DFT results

We ran r²SCAN on millerite (nickel monosulfide) (R3m, #160) and found that its formation energy from the elements is -0.45 eV atom⁻¹. In the lab, it shows a formation enthalpy of -82 kJ/mol (millerite, 298.15 K).
We ran r2SCAN+rVV10 on the random-alloy phase of HfO<sub>0.513</sub>S<sub>1.487</sub> (P-3m1, #164) and found that its formation energy from the elements is -2.23 eV atom⁻¹.
When Sr<sub>3</sub>ZnGa (Cmcm, #63) is calculated with r2SCAN+rVV10, the formation energy from the elements is -0.26 eV atom⁻¹.
We ran r²SCAN on CaNi2As2 (I4/mmm) and found that its formation energy from the elements is -0.73 eV atom⁻¹.
We ran r2SCAN+rVV10 on GaSe<sub>2</sub> (P1, #1) and found that its formation energy from the elements is -0.46 eV atom⁻¹.
We ran r²SCAN on CuMg<sub>4</sub>O<sub>5</sub> (I4/mmm, #139) and found that its formation energy from the elements is -2.49 eV atom⁻¹.
When the random-alloy phase of Zn<sub>0.375</sub>Ni<sub>0.625</sub>O (Fm-3m, #225) is calculated with r2SCAN+U, the formation energy from the elements is -1.37 eV atom⁻¹.
We ran r²SCAN on NbCoP (Pnma) and found that its formation energy from the elements is -0.88 eV atom⁻¹.
We ran r²SCAN on MoNiP (P-62m, #189) and found that its formation energy from the elements is -0.58 eV atom⁻¹.
We ran r²SCAN on BiTh<sub>2</sub>N<sub>2</sub> (I4/mmm, #139) and found that its formation energy from the elements is -1.73 eV atom⁻¹.
When MgNi2O4 (I41/a) is calculated with r2SCAN+U, the formation energy from the elements is -1.57 eV atom⁻¹.
When barium yttrium oxide (BaY<sub>2</sub>O<sub>4</sub>) (Pnma, #62) is calculated with r²SCAN, the formation energy from the elements is -3.58 eV atom⁻¹.
We ran r²SCAN on Sr<sub>2</sub>LaTa<sub>3</sub>O<sub>11</sub> (Immm, #71) and found that its formation energy from the elements is -3.37 eV atom⁻¹.
When SrIn<sub>2</sub>NpCl<sub>8</sub> (P2/m, #10) is calculated with r2SCAN+rVV10, the formation energy from the elements is -1.96 eV atom⁻¹.
When Zr<sub>4</sub>Al<sub>3</sub>C<sub>6</sub> (P6<sub>3</sub>/mmc, #194) is calculated with r²SCAN, the formation energy from the elements is -0.74 eV atom⁻¹.
We ran r²SCAN on CeRh<sub>2</sub>P<sub>2</sub> (P4/nmm, #129) and found that its formation energy from the elements is -1.23 eV atom⁻¹.
When BaSbSe2F (P-1) is calculated with r2SCAN+rVV10, the formation energy from the elements is -1.94 eV atom⁻¹.
When rhombohedral barium bismuthate (R-3, #148) is calculated with r²SCAN, the formation energy from the elements is -1.99 eV atom⁻¹.
When BaCaZn (P4/nmm) is calculated with r2SCAN+rVV10, the formation energy from the elements is -0.13 eV atom⁻¹.
We ran r²SCAN on Ba<sub>2</sub>BiIrO<sub>6</sub> (P-1, #2) and found that its formation energy from the elements is -1.90 eV atom⁻¹.
We ran r2SCAN+rVV10 on MoTe2 (P63mc) and found that its formation energy from the elements is -0.30 eV atom⁻¹. As measured, MoTe2 (P21/m) has a formation enthalpy of -84 kJ/mol (powder, 298.15 K, quoted from O'Hare and Hope).
We ran r2SCAN+rVV10 on Sr<sub>2</sub>RhZn (R3m, #160) and found that its formation energy from the elements is -0.34 eV atom⁻¹.
We ran r²SCAN on CaCu<sub>3</sub>Sn<sub>4</sub>O<sub>12</sub> (Im-3, #204) and found that its formation energy from the elements is -1.66 eV atom⁻¹.
When double perovskite NaBa<sub>2</sub>OsO<sub>6</sub> is calculated with r²SCAN, the formation energy from the elements is -2.21 eV atom⁻¹.
We ran r²SCAN on the random-alloy phase of Sn<sub>0.133</sub>Zn<sub>0.867</sub>S (F-43m, #216) (remark: The cell didn't keep the structure that is given, since its atoms moved up to 1.1 Å from their sites, so its values are those of a distorted form) and found that its formation energy from the elements is -0.83 eV atom⁻¹.
We ran r2SCAN+rVV10 on zero-dimensional perovskite Cs4PbBr6 (R-3c) and found that its formation energy from the elements is -1.80 eV atom⁻¹.
We ran r2SCAN+rVV10 on Sc<sub>4</sub>AsTe<sub>4</sub> (C2/m, #12) and found that its formation energy from the elements is -1.49 eV atom⁻¹.
When γ-tellurium dioxide is calculated with r²SCAN, the formation energy from the elements is -1.06 eV atom⁻¹. In the lab, TeO2 (P41212) shows a formation enthalpy of -77.69 kcal/mol (298 K).
We ran r²SCAN on Hf<sub>5</sub>Te<sub>4</sub> (I4/m, #87) and found that its formation energy from the elements is -0.72 eV atom⁻¹.
When CrVMoO<sub>7</sub> (P-1, #2) is calculated with r2SCAN+U, the formation energy from the elements is -2.18 eV atom⁻¹.
We ran r2SCAN+U on LuV<sub>2</sub>O<sub>6</sub> (P-1, #2) and found that its formation energy from the elements is -2.87 eV atom⁻¹.
When ZnNiTe (R3m, #160) is calculated with r2SCAN+rVV10, the formation energy from the elements is -0.28 eV atom⁻¹.